r²SCAN gives the (110) surface of PuRu (space group Pm-3m) (7.0 Å film) (remark: doubtful) a net magnetic moment of 2.17 μB/atom. HSE06 predicts that teepleite (Na₂H₄BO₄Cl) has a lattice constant a of 7.279 Å, a lattice constant c of 4.818 Å, a density of 2.085 g/cm³, a mean distance to the nearest neighbour of 1.368 Å and a mean distance from B to its 4 nearest neighbours of 1.479 Å. In experiments on it, a = 7.26, c = 4.847 Å (diffraction) and the density is 2.076 g/cm³ (teepleite).